compound & space group & system & expt. & theory & calculated direct band gap [eV] \\
\hline
Na2Te & Fm-3m & - & - & DFT (PBEsol) & 2.006 \\
cubic K2SiF6 & Fm-3m & at 3 GPa & K2SiF6 (Fm-3m) at ambient pressure: optical gap 9.6 eV (powder, 7.3 K, exciton peak in synchrotron VUV luminescence excitation spectrum) & mBJ & 12.04 \\